La2LuAlO6 (space group C2/m), +1.6% axial strain in the [001] direction by DFT-LDA => electron band mass 1.11 mₑ
MoAg (space group Cmmm), -1% biaxial strain in the (100) plane by DFT (PBE) => lowest Γ-point phonon frequency excluding acoustic modes (imaginary reported as negative) 91.06 1/cm
ZnSnO2 (space group P4mm) by HSE06@PBE => computed smallest direct gap 2.424 eV
ordered Cd0.5Zn0.5S0.5Se0.5 (space group P3m1), +3% (11-20) biaxial strain, out-of-plane dimension fixed by r2SCAN meta-GGA => computed smallest direct gap 1.026 eV; vs experimental value: Cd0.5Zn0.5S0.5Se0.5 (wurtzite, P63mc): band gap = 2.45 eV (film, 300 K, optical transmission)
ordered Sc0.8Al0.2N (space group R-3m), -0.5% axial strain in the [11-20] direction by PET-OMat-S (machine-learned potential) => volume 11 Å^3/atom
Fe2Pt3Co3 (space group P4mm) by EAM (force field) => bulk elastic modulus 195 GPa
Pb2LaNbO6 (space group Pmm2) by DFT-LDA => crystal density 7.492 g cm⁻³, ⟨dNN⟩ 2.068 Å, lattice parameter a 3.932 Å, cell parameter along the b axis 7.875 Å, cell parameter along the c axis 5.312 Å, average distance from the La site to its 5 nearest neighbors 2.292 Å
EuAu2B2 (space group Fddd) by PBE+U => computed E_CBM − E_VBM over the mesh k-points only (may exceed the true Eg, taken as 0 if below 0.1 eV) 0.00 eV
Ba3P6N8O6 (space group P-3), under +1.5% shear between [1-100] and [11-20] by DFT (PBEsol) => ⟨dNN⟩ 1.730 Å, shortest P–neighbor distance in the first coordination shell 1.537 Å, maximum first-shell bond length around phosphorus 1.735 Å
CaZnO2 (space group P3m1) by DFT-LDA => computed bandgap energy 1.6 eV
ordered In0.5Ga0.5N (space group R-3m) by DFT (PBE) => volume 11 Å^3/atom
InAl2P3 (space group Pmm2), biaxially strained by -2.4% in the (010) plane by DFT (PBE) => elastic strain energy 12.57 meV/atom, mean biaxial stress (tension positive) -3.750 GPa
fluorite-type PtSn2 (space group Fm-3m) by DFT (PBE) => electronic density of states near the Fermi level (within about 0.2 eV) 0.361 states/eV per atom, GH 24.58 GPa, isotropic Young's modulus in the Voigt–Reuss–Hill (VRH) scheme 67.71 GPa, C11 132.7 GPa, C12 71.63 GPa, C44 21.26 GPa
HoNi2GeC (space group Cmcm) by DFT (PBE) => volume 14 Å^3/atom
Sr2BiFeO6 (space group Fm-3m) by r2SCAN meta-GGA (remark: not the ground state) => magnetic moment 0.5 μ_B/atom
FeCoSeTe (space group Pmm2) by rev-vdW-DF2 => volume 20 Å^3/atom